[BEEF-vdW] Mg3Y3PtCuAl (P-6): average volume per atom = 22.4 A^3/atom
[r²SCAN] Ba3Al2Ge2 (Immm): enthalpy of formation = -0.59 eV atom⁻¹
[SCAN] AlSiO3 (P-31m), ε_[1-100] = +2%, uniaxial: hole effective mass mh* harmonically averaged over directions = 0.845 m_0
[r²SCAN] hexagonal niobium disilicide: average volume per atom = 14.6 A^3/atom [observed: volume 14.60 Å³/atom (diffraction)]
[HSE06+D3] C8H10S4 (P2_1): computed direct band gap = 3.180 eV
[HSE06] scandium aluminate (R-3c): computed direct band gap = 5.801 eV
[rVV10] nevskite (bismuth monoselenide), [11-20]–[0001] shear strain: +4.5%: strain energy = 4.769 meV/atom, shear stress component = 1.072 GPa
[r²SCAN] BaSr3Cd4Bi4S2 (Amm2): average volume per atom = 32.2 A^3/atom
[GGA-PBEsol] FeNiCu2 (I-4m2): elastic stiffness c33 = 243.8 GPa, elastic stiffness c44 = 112.3 GPa, VRH Poisson's ratio = 0.330, polycrystalline longitudinal elastic wave velocity vl = 5.613 km s⁻¹, polycrystalline shear wave velocity = 2.828 km s⁻¹, ΘD (elastic) = 423.4 K
[r²SCAN] InGaAl4Sb2As4 (C2/m): enthalpy of formation = -0.10 eV atom⁻¹
[r²SCAN] Ca2LaInS4 (P2/m): min. In–1NN distance = 3.031 angstrom, maximum distance from In to its first-shell neighbors = 3.097 angstrom
[r²SCAN] RbK2Cu3P2 (R-3m), ε_[11-20] = +0.75%, uniaxial: hole effective mass mh* harmonically averaged over directions = 0.838 m_0, strain energy = 0.125 meV/atom, uniaxial normal stress (compression negative) = 0.224 GPa